vdW-DF2 gives Sn<sub>2</sub>P<sub>2</sub>Se<sub>6</sub> (P2<sub>1</sub>/c) (remark: it relaxed far from the starting structure) a mean atomic volume of 29.9 Å3/atom. As measured, Sn2P2Se6 (P21/c) has a volume of 25.23 Å³/atom (diffraction).
HSEsol gives CsVO<sub>3</sub> (Pbcm) a mean atomic volume of 18.9 Å3/atom. Experimentally, it has a volume of 19.11 Å³/atom (diffraction).
PET-MAD (a learned potential that was trained on r2SCAN), at its own relaxed structure and not DFT's predicts that HgCl2 (Pnma) has a mean atomic volume of 28.7 Å3/atom. Experimentally, HgCl2 (Pnma) has a volume of 27.37 Å³/atom (diffraction).
BLYP predicts that ZrAu<sub>2</sub> (I4/mmm) has a mean atomic volume of 20.2 Å3/atom.
MS2 predicts that Bi<sub>12</sub>GeO<sub>20</sub> (I23) has a mean atomic volume of 15.8 Å3/atom. In experiments on Bi12GeO20 (I23), the volume is 15.82 Å³/atom (diffraction).
MS2 gives UAl<sub>3</sub> (Pm-3m) a mean atomic volume of 19.0 Å3/atom. Experimentally, it has a volume of 19.23 Å³/atom (diffraction).
PET-OMATPES (a learned potential that was trained on r2SCAN), at its own relaxed structure and not DFT's gives B2 TiOs a mean atomic volume of 14.7 Å3/atom. Measurements on it find a volume of 14.47 Å³/atom (diffraction).
HSE06 predicts that Tl<sub>2</sub>Hg<sub>3</sub>Te<sub>4</sub> (C2/c) has a mean atomic volume of 34.4 Å3/atom. In experiments on it, the volume is 31.42 Å³/atom (293 K, diffraction).